Simulation summary

Ba2In2O5 in Ima2 (+1.2% uniaxial strain along [100]) was studied in B3LYP, where its theoretical smallest direct gap equals 2.488 eV. Experimentally, Ba2In2O5 (Ima2) has an optical gap of 2.94 eV (at an unstated temperature, by diffuse reflectance spectroscopy, on a polycrystal).
tetragonal ordered Ge0.5Si2.5C in I-4, #82 was studied in DFT-LDA, where its volume equals 14.3 Å³ per atom.